formula & space group & case & method & remark & result & measured \\
\hline
ordered NaBr$_{0.2}$Cl$_{0.8}$ & R$\bar{3}$m & - & HSE06 hybrid DFT & - & theoretical band gap 5.53 eV & - \\
ordered GeSe$_{0.875}$S$_{0.125}$ & P$\bar{1}$ & point defect $\mathrm{Cu_{i}}$ & the study of a defect in DD-RSH-CAM (with r2SCAN+rVV10's lattice and size correction) & - & E$_C$ − E$_D$ (DD-RSH-CAM) 0.07 eV; depth of the deepest CTL from the closest band edge (DD-RSH-CAM functional) 0.07 eV & - \\
Ni$_2$HfSi (0001) surface & P6$_3$/mmc & - & RPBE & - & RPBE-calculated hydrogen adsorption energy ΔE_H* -0.98 eV & - \\
TmYPd & Pnma & (201) surface & r2SCAN meta-GGA & - & surface formation energy 1.19 J/m2 & - \\
KPt$_3$Si & P6/mmm & - & r2SCAN meta-GGA & - & average volume per atom 18.3 Å3/atom & - \\
MnTi$_3$S$_8$ & R$\bar{3}$m & - & r2SCAN+rVV10 & - & theoretical band gap 0.00 eV & - \\
LiSr$_2$NH$_2$ & Pnma & - & DD-r2SCANH with spin-orbit coupling & - & theoretical band gap 3.01 eV & - \\
PrIO$_5$ & C2/c & carriers: electrons & HSE06 with spin-orbit coupling where it matters, at 300 K & without spin-orbit coupling & HSE06 electron DOS mass 0.58 m_e & - \\
Ce3Co2Si4 & C2/m & - & r2SCAN meta-GGA & - & K$_0$ 87 GPa & - \\
α-Y$_2$TiO$_5$ & - & - & HSE06 hybrid DFT & - & magnetic moment per atom 0.00 μB per atom & - \\
GdSbTe3 & R3m & - & r2SCAN+rVV10 & the magnetic order is undecided & magnetic moment per atom 0.00 μB per atom & - \\
CaPd$_2$Si$_2$ & I4/mmm & - & RPBE & - & RPBE-calculated hydrogen adsorption energy ΔE_H* -0.18 eV & - \\
TiNb$_2$C$_2$ (11$\bar{1}$) surface & C2/c & - & RPA, on RPBE's structures & - & RPA adsorption energy of CO -1.89 eV & - \\
LaAgOTe & P4/nmm & - & r2SCAN+rVV10 & - & magnetic moment per atom 0.00 μB per atom & - \\
Hf$_6$CO (10$\bar{1}$0) surface & P$\bar{3}$1c & - & r2SCAN+rVV10 & - & work function Φ 3.36 eV & - \\
Cr$_2$UO$_6$ & P$\bar{3}$1m & neutral point defect $\mathrm{v_{O}}$ & r2SCAN+U & - & total magnetic moment change ΔM upon vacancy formation 2 Bohr magnetons & - \\
C5H4O2N4 & P-1 & - & r2SCAN+rVV10 & - & average volume per atom 10.4 Å3/atom & volume 11.40 Å³/atom (295 K, diffraction) \\
Ta$_3$Ga$_2$ (110) surface & P4$_1$32 & slab: large & BEEF-vdW, on RPBE's structures & - & BEEF-vdW hydrogen adsorption energy E$_{ads}$ -0.80 eV & - \\
BeAl$_2$SiN$_4$ (210) surface & Pc & - & r2SCAN+rVV10 & - & semilocal ionization energy 6.48 eV; EA (semi-local DFT) 0.78 eV & - \\
Ti2ZnGa3 & Cmmm & - & r2SCAN meta-GGA & - & average volume per atom 15.2 Å3/atom & - \\
Ag$_2$MgGeS$_4$ & I$\bar{4}$ & - & HSE06 hybrid DFT & - & theoretical band gap 2.45 eV & - \\
CaTi$_2$SnO$_6$ & Pmc2$_1$ & - & DD-RSH-CAM with spin-orbit coupling & - & theoretical band gap 3.15 eV & - \\
Ta$_2$WSn (111) surface & P4$_2$/mmc & - & r2SCAN meta-GGA & - & surface formation energy 2.47 J/m2 & - \\
Ca2Al7 & R-3m & (11-26) surface & r2SCAN meta-GGA & - & surface formation energy 0.91 J/m2 & - \\